[HSEsol] CuH (P63mc): formation energy from the elements = 0.01 eV atom⁻¹ [lab value: formation enthalpy 0.111 eV/atom (298 K)]
[DD-RSH-CAM with spin-orbit coupling] AgTaO₃ (R3c), on the r2SCAN structure: computed direct gap Eg^dir = 4.28 eV
[optB88-vdW] NaI (Fm3̄m): V/N = 33.4 Å^3/atom [lab value: volume 33.90 Å³/atom (diffraction)]
[vdW-DF2] kagome Fe₃Sn₂: V/N = 17.9 Å^3/atom
[r2SCANh] phenacite-type Li₂MoO₄ (remark: of the electrons alone, at long wavelengths): optical index n = 1.65, double refraction = 0.00497
[B3LYP] stolzite (PbWO₄): elastic stiffness coefficient c33 = 88.7 GPa, elastic stiffness coefficient c44 = 22.5 GPa, elastic stiffness coefficient c66 = 32.5 GPa
[SCAN] YbAgGe (P6̄2m): V/N = 19.9 Å^3/atom [lab value: volume 19.81 Å³/atom (diffraction)]
[revTPSS] Pb₂NbO₂(SeO₃)₂Cl (P2₁): formation energy from the elements = -1.41 eV atom⁻¹
[DFT (PBE)] Sr₃Cu₂Sc₂O₅S₂ (I4/mmm): cell length a = 4.091 angstrom, unit-cell parameter c = 26.189 angstrom [lab value: a = 4.07, c = 26.02 Å (powder X-ray diffraction)]
[r2SCAN0] HfGeO4 (I41/a): V/N = 10.2 Å^3/atom [lab value: volume 10.34 Å³/atom (diffraction)]
[rVV10] NaCl-type KBr: formation energy from the elements = -1.80 eV atom⁻¹ [lab value: formation enthalpy -392.1 kJ/mol (298 K, thermochemical tables)]
[HSE06+D3] monoclinic CaSi₂O₅: shear modulus (isotropic average) = 74.1 GPa, isotropic modulus of elasticity E = 196 GPa, ν (polycrystalline) = 0.325, elastic stiffness coefficient c11 = 288 GPa, elastic stiffness coefficient c12 = 94.5 GPa, elastic stiffness coefficient c13 = 98.1 GPa